compound & symmetry & case & functional & remark & result & measured \\
\hline
Y2Ni2GeSi & P-6m2 & - & RPA@r²SCAN & doubtful: it includes the strain energy of another functional's geometry & E_f -0.79 eV/atom & - \\
tetragonal CaSnN₂ & I4̄2d & - & PET-OMat-S (machine-learned potential) & doubtful: it relaxed to a cell whose proportions differ from the given one's by over 8% & bulk modulus B 83 GPa & - \\
tetragonal Co₄Al₃Ge & P4/mmm & - & PBEsol+DMFT & - & theoretical VBM–CBM gap 0.00 eV & - \\
HfTa2W3 & P-3m1 & - & GGA-PBEsol & - & E_f 0.03 eV/atom & - \\
CaSb2HfO6 & R3 & on the lattice of CaSb2TiO6 & r²SCAN & - & low-frequency dielectric constant 10.0 & - \\
rhombohedral CaRuCu₂ & R3m & - & HISS & - & theoretical VBM–CBM gap 0.00 eV & - \\
orthorhombic InScO₃ & Imma & same cell size and shape as YScO₃ & DD-RSH-CAM & - & theoretical smallest direct gap 3.665 eV & - \\
orthorhombic Ta₂PtPd & Cmmm & - & PET-MAD-S 1.6 (machine-learned potential) & - & bulk modulus B 220 GPa & - \\
tetragonal Sr₂Rh₂GeSi & P4mm & - & GGA-PBEsol & - & lowest ω_opt(Γ) (< 0 if imaginary) 96.29 1/cm; phonon-induced electrical resistivity parallel to the basal plane at 300 K 32.14 μΩ-cm; ρ_c (phonon-limited, 300 K) 20.06 μΩ-cm; λ_ep 0.278; electron mean free path (EMFP) at 300 K 8.139 nm & - \\
MgZn4S5 & R-3m & - & SevenNet-0 (machine-learned potential) & - & E_f -0.68 eV/atom & - \\
trigonal HfTi₃Sn₂C₆ & P3m1 & - & r²SCAN & - & E_f 0.00 eV/atom & - \\
rhombohedral ordered CdSe₀.₂Te₀.₈ & R3̄m & - & HSE & - & theoretical VBM–CBM gap 0.00 eV & CdSe0.2Te0.8 (alloy, F-43m): band gap = 1.43 eV (photoluminescence) \\
monoclinic Mg₈SeSTe₆ & Pm & - & PBEsol+D3(BJ) & - & CBM effective mass 0.19 m0 & - \\
orthorhombic HfMoCN & Pmn2₁ & - & BEEF-vdW & - & density of electronic states g(E) within roughly 0.2 eV on either side of the Fermi level 0.553 states/eV per atom & - \\
hexagonal BaPdSb & P6̄m2 & - & PET-OMat-S (machine-learned potential) & without LO-TO splitting & maximum zone-center phonon frequency (no LO-TO splitting) 173 1/cm & - \\
D03 Cu₃Al & - & uniaxially strained by +1.5% along [111] & HSE & without LO-TO splitting & maximum zone-center phonon frequency (no LO-TO splitting) 283 1/cm & - \\
trigonal TiMoSi₃C₅ & P3m1 & +2% biaxial strain parallel to (0001) & GGA-PBEsol & - & density of electronic states g(E) within roughly 0.2 eV on either side of the Fermi level 0.340 states/eV per atom; elastic strain energy 11.89 meV atom⁻¹; ⟨σ_∥⟩ (tension positive) 8.207 GPa & - \\
cubic ordered CdTe₀.₂₅Se₀.₇₅ & P4̄3m & - & LDA & - & mixing energy relative to CdTe and CdSe in the F4̄3m structure 10.75 meV atom⁻¹ & - \\
tetragonal LaTiAlGe₂ & I4̄m2 & - & GGA-PBEsol & doubtful: the average over energy may be far from the value at the Fermi level itself, and can even change the other way & density of electronic states g(E) within roughly 0.2 eV on either side of the Fermi level 0.706 states/eV per atom & - \\
trigonal Cd₃HgZn₂Te₆ & P3m1 & - & AM05 & doubtful: the gap is so narrow that the bands may be inverted & hole eff. mass (directional harmonic avg.) 0.083 m0 & - \\
rhombohedral Mg₃TiRh₄ & R3̄m & - & r²SCAN & - & density of electronic states g(E) within roughly 0.2 eV on either side of the Fermi level 0.392 states/eV per atom & - \\
YZrPSe & R3m & - & r²SCAN & - & theoretical VBM–CBM gap 0.00 eV & - \\
monoclinic PbS & P2₁/m & - & GGA-PBEsol & without LO-TO splitting & maximum zone-center phonon frequency (no LO-TO splitting) 251 1/cm & PbS (Fm-3m): highest zone-centre phonon = 65 cm⁻¹ (at 300 K) \\
antifluorite Na₂S & Fm3̄m & - & HSE & - & theoretical VBM–CBM gap 3.57 eV & - \\
tetragonal RuRh₂Pd & P4/mmm & - & SCAN & - & E_f 0.03 eV/atom & - \\
hexagonal TiNiCuAl & P6₃mc & - & GGA-PBEsol & without LO-TO splitting & maximum zone-center phonon frequency (no LO-TO splitting) 374 1/cm & - \\
Rb2K2Au4SeS3 & Imm2 & - & TASK & - & theoretical VBM–CBM gap 3.27 eV & - \\
MgZnSe2 & Cm & - & HISS & - & hole eff. mass (directional harmonic avg.) 0.417 m0; isotropic shear modulus μ (Hill approximation) 23.44 GPa; E_VRH 62.05 GPa; highest zone-center phonon frequency of the computed cell 307.9 1/cm; Poisson's ratio (Hill) 0.324; isotropic aggregate V_P 4.618 km/s & - \\
trigonal YNi₂P₂ & P3̄m1 & - & r²SCAN+rVV10 & - & density of electronic states g(E) within roughly 0.2 eV on either side of the Fermi level 0.678 states/eV per atom & - \\
CaGe3S4 & Pm & +2.4% biaxial strain in the (010) plane, other dimensions held & r²SCAN+rVV10 & doubtful: this method may have relaxed the cell to another structure than the given one & lowest ω_opt(Γ) (< 0 if imaginary) 38.53 1/cm & - \\
RbKGaF5 & Pmmm & - & LDA & - & cell volume per atom 16.6 Å3/atom & - \\
B2 CoFe & Pm-3m & - & EAM (force field) & without LO-TO splitting & maximum zone-center phonon frequency (no LO-TO splitting) 289 1/cm & - \\